DFT results

Crystal	Space group	Case	Theory	Remark	Result	experiment
MoCrC2	P4/mmm, No. 123	keeping the CrTaC2 lattice	PET-OMat-S (machine-learned potential)	-	bulk modulus K 176 GPa	-
SiO2	P6222	+1% biaxial strain in the (0001) plane	PBE	doubtful	directionally averaged hole effective mass (harmonic mean) 2.485 m0	-
WS3	P-421m	-	LDA	doubtful: it includes the strain energy of another functional's geometry	energy relative to the P6/mmm phase -3.21 meV/atom	-
beta-quartz GeO2	P6222	-	HSE06	-	calculated smallest direct gap 5.319 eV	GeO2 (rutile, P42/mnm): band gap 4.68 eV (10 K, optical absorption)
Sr3ZrHf2O9	P4/mmm	-2.25% biaxial strain in the (110) plane, other dimensions held	r2SCAN	-	average distance from each atom to its closest neighbor 2.188 Å; distance from strontium to the closest atom in its first coordination shell 2.848 Å; maximum first-shell Sr–neighbour separation r_max 2.913 Å	-
AlB2N3	Imm2, No. 44	-	PBE	-	electron effective mass m* 0.41 m0	-
ordered In0.5Ga0.5P0.75Sb0.25	Amm2, No. 38	under biaxial strain of +3% in the (010) plane	PBEsol+D3	-	average volume per atom 25.8 Å³/atom	-
NiMnFe	Fmm2, No. 42	under uniaxial strain of -1% in the [100] direction	MEAM (force field)	-	average volume per atom 11.8 Å³/atom	-
AlIn2YN4	P2/m, No. 10	-	r2SCANh	-	calculated electronic band gap 1.59 eV	-
Pt3Co2Rh	P4/mmm, No. 123	under uniaxial strain of -0.5% in the [100] direction	MACE-MPA-0 (machine-learned potential)	-	average volume per atom 14.0 Å³/atom	-
Sn3Zn2HgP6	P-4m2, No. 115	under biaxial strain of +1.5% in the (001) plane	PBE	-	average volume per atom 24.6 Å³/atom	-
Sn2TiZrO6	P4/mmm	-	r2SCAN	-	ΔE_f -2.44 eV per atom	-